Calculated properties

When the (110) surface of MoCr (Pm-3m) (6.3 Å film) is calculated with DFT (r2SCAN), the WF is 4.75 eV. When a (10-10)-oriented slab of Y₃RhGa₃Sn₂ (~12 Å thick, indexed on the ordered crystal's axes, outermost Sn replaced by Pb) is calculated with optB86b-vdW, the WF is 3.59 eV. We ran r2SCAN+rVV10 on a neutral cobalt vacancy (V_Co) (next to 10 Co and 2 Pt) in tetragonal Co₈Pt (I4/mmm, No. 139) (27-atom host supercell) and found that its electronic density of states near the Fermi level (within about 0.4 eV) is 0.784 states/eV per atom, its spin polarization P close to the Fermi level is -63.66 %, its net spin magnetic moment per cell is 45.1 Bohr magnetons and its largest local magnetic moment (spin contribution) is 2.072 Bohr magnetons. We ran DFT (r2SCAN) on cubic Nb₆RuAu (Pm-3, No. 200) and found that its lattice parameter along the a axis is 5.179 Å. We ran BEEF-vdW on a substitutional niobium impurity at the chromium site (Nb_Cr) (8-fold site) in hexagonal Cr₅BSi₃ (P6₃/mcm, No. 193) (1-in-20 replacement) (remark: doubtful: it includes the strain energy of another functional's geometry) and found that its energy of substitution is 0.69 eV. We ran DFT (PBEsol) on a substitutional chlorine impurity at the fluorine site (Cl_F) in tetragonal SrCuF₄ (I4/mcm, No. 140) (1-in-16 replacement) and found that its net spin magnetic moment per cell is 4 Bohr magnetons and its largest local magnetic moment (spin contribution) is 0.729 Bohr magnetons. When rhombohedral PbSnPo₂(10-10) (R-3m, No. 166) (8.0-Å-thick slab) is calculated with DFT (PBEsol), the electron affinity is 4.03 eV. We ran DFT (PBEsol) on monoclinic NiSiO₃ (C2/c, No. 15) and found that its largest local magnetic moment (spin contribution) is 1.625 Bohr magnetons. When rhombohedral Co₃Ge₂(10-11) (R-3m, No. 166) (4.2-Å-thick slab) is calculated with DFT (PBEsol), the WF is 4.71 eV. When a substitutional silver impurity at the gold site (Ag_Au) in monoclinic YNiAu (P2₁/c, No. 14) (1-in-8 replacement) is calculated with DFT (r2SCAN), the lattice parameter along the a axis is 6.116 Å, the cell parameter along the b axis is 5.301 Å, the length of lattice vector c is 7.426 Å, the average nearest-neighbor distance at the 3-coordinate dopant site is 2.618 Å and the volume change per atom is 0.100 %. When V3Cr3Ge2 (R32) is calculated with hybrid DFT (HSE06) (remark: doubtful: it includes the strain energy of another functional's geometry), the formation energy from the elements is 0.04 eV atom⁻¹. We ran DFT (r2SCAN) on Hf3ZrNb2N6 (P-6m2) and found that its electronic density of states near the Fermi level (within about 0.4 eV) is 0.327 states/eV per atom. We ran vdW-DF3-opt2 on a free-standing 2D crystal of tetragonal HfTaSe (P4/nmm, No. 129) (3 monolayers) and found that its WF is 4.25 eV. We ran vdW-DF2 on a neutral cadmium-on-zinc antisite (Cd_Zn) in orthorhombic Zn₂CdTe₃ (Cmc2₁, No. 36) (36-atom simulation cell, with respect to the elemental phases) (remark: doubtful: it includes the strain energy of another functional's geometry) and found that its defect formation enthalpy ΔHf is 0.62 eV. When Mn4Pt4Ni5 (I4/m) is calculated with DFT (r2SCAN) (remark: not the ground state), the electronic density of states near the Fermi level (within about 0.4 eV) is 0.626 states/eV per atom, the spin polarization P close to the Fermi level is -27.05 % and the largest local magnetic moment (spin contribution) is 3.841 Bohr magnetons. When rhombohedral Fe₂Sb₃(10-11) (R-3c, No. 167) (5.2-Å-thick slab) is calculated with DFT (r2SCAN), the electronic density of states near the Fermi level (within about 0.2 eV) is 0.652 states/eV per atom, the spin polarization P close to the Fermi level is -21.50 % and the largest local magnetic moment (spin contribution) is 2.787 Bohr magnetons. We ran DFT (PBEsol) on tetragonal TiCuGeSi(100) (P4/nmm, No. 129) (7.2-Å-thick slab) and found that its WF is 4.57 eV. We ran hybrid DFT (HSE06) on the (100) surface of In2AlN2As (Imm2) (9.2 Å film) (remark: doubtful: it includes the strain energy of another functional's geometry) and found that its surface energy σ is 0.92 J/m^2. We ran WC on a (010)-oriented slab of CaPb₂Te₃ (around 10 angstroms thick, outermost calcium swapped out for strontium) and found that its electron affinity is 3.34 eV. When triclinic BaPdI₄O₁₂ (P1, No. 1) is calculated with HSE12s, the calculated maximum gap around the Fermi energy is 4.439 eV and the calculated HOMO-LUMO gap is 4.439 eV. In experiments on it, the band gap is 1.97 eV (UV-vis diffuse reflectance). When Zn3CdS4 (Pm) is calculated with hybrid DFT (HSE06), the mixing energy relative to CdS and ZnS in the R3m structure is 17.58 meV atom⁻¹. We ran r2SCAN+rVV10 on a substitutional indium impurity at the zinc site (In_Zn) (4-fold site) in tetragonal CaZn₃Al (I4mm, No. 107) (1-in-15 replacement) and found that its electronic density of states near the Fermi level (within about 0.4 eV) is 0.377 states/eV per atom. When a neutral gallium vacancy (V_Ga) (site 2 of 3) in tetragonal Ba₂ZnGa₄Ge₃ (P-4m2, No. 115) (30-atom simulation cell, with respect to the elemental phases) is calculated with hybrid DFT (HSE06) (remark: doubtful: it includes the strain energy of another functional's geometry), the defect formation enthalpy ΔHf is 0.16 eV. We ran HISS on tetragonal MoCo₃Ni₄(100) (I4/mmm, No. 139) (5.2-Å-thick slab) and found that its magnetic moment per atom is 1.27 μB/atom. We ran HISS on cubic TlTaF₆(001) (Fm-3m, No. 225) (9.4-Å-thick slab) and found that its calculated band gap Eg is 7.44 eV. We ran optB88-vdW on a neutral silicon-on-tin antisite (Si_Sn) (site 1 of 3) in orthorhombic Sn₃Si₄Ge₇ (Imm2, No. 44) (28-atom host supercell) and found that its calculated maximum gap around the Fermi energy is 0.264 eV and its calculated HOMO-LUMO gap is 0.264 eV. We ran DFT (r2SCAN) on trigonal La₄Au₂Ag₃(11-20) (P-3m1, No. 164) (10.2-Å-thick slab) and found that its surface energy σ is 0.87 J/m^2. When a neutral Cd vacancy (site 3 of 3) in Cd3Zn4Te7 (P1) (42-atom cell, from the pure elements) is calculated with optB88-vdW (remark: doubtful: it includes the strain energy of another functional's geometry), the defect formation enthalpy ΔHf is 1.98 eV. We ran MACE-MPA-0 (machine-learned potential) on O substituting for S in Pt2SSe (P-4m2) (1 in 8) and found that its energy of substitution is 0.63 eV. When monoclinic ordered Hf₀.₂₅Ti₀.₇₅Br₂.₅I₀.₅ (Cm, No. 8) is calculated with rVV10, the mean atomic volume is 30.4 Å3/atom. When CrB2 (R-3m) is calculated with DFT (PBEsol), the mean atomic volume is 7.7 Å3/atom. In the lab, CrB2 (P6/mmm) shows a volume of 7.82 Å³/atom (diffraction). We ran DFT (LDA) on tetragonal Ti₆CoCu(100) (I4/mmm, No. 139) (6.3-Å-thick slab) and found that its WF is 3.63 eV.